Calculated properties

| Formula | Space group | Case | Method | Remark | Average volume per atom [A^3/atom] | experiment |
|---|---|---|---|---|---|---|
| In4Cr2Ca | I4/mmm | - | GGA-PBEsol | not the ground state | 21.0 | - |
| PbBa4O5 | I4/m | - | HSE | - | 20.4 | - |
| Nb2Pd3S8 | P-3m1 | - | PET-MAD-S 1.6+D3(BJ) (machine-learned potential) | - | 23.1 | - |
| NiPtCoFe | P2/m | ε_biax = +1% in the (100) plane | GGA-PBEsol | - | 12.1 | - |
| Al7Lu3 | Cmmm | - | MACE-MPA-0 (machine-learned potential) | - | 19.6 | - |
| Al2Ti | I41/amd | pressurized to 10 GPa | SOGGA | - | 14.4 | Al2Ti (Cmmm) at ambient pressure: volume 16.09 Å³/atom (diffraction) |
| PtB | R-3m | - | r²SCAN+rVV10 | - | 11.6 | PtB (P63/mmc): volume 9.91 Å³/atom (diffraction) |
| RhNiKCl6 | P-31c | - | PET-OMat-S (machine-learned potential) | - | 26.3 | - |
| C8H18N2Se4 | C2/m | - | SevenNet-l3i5+D3(BJ) (machine-learned potential) | doubtful: it relaxed to a cell whose proportions differ from the given one's by over 8% | 11.1 | - |
| RuBiK2O6 | Fm-3m | - | r²SCAN | - | 14.6 | - |
| Bi2O2Se | I4/mmm | -1.5% axial strain in the [100] direction | r²SCAN | - | 18.5 | unstrained Bi2O2Se (I4/mmm): volume 18.49 Å³/atom (diffraction) |
| B5AlSb3As3 | P3m1 | - | GGA-PBEsol | - | 16.9 | - |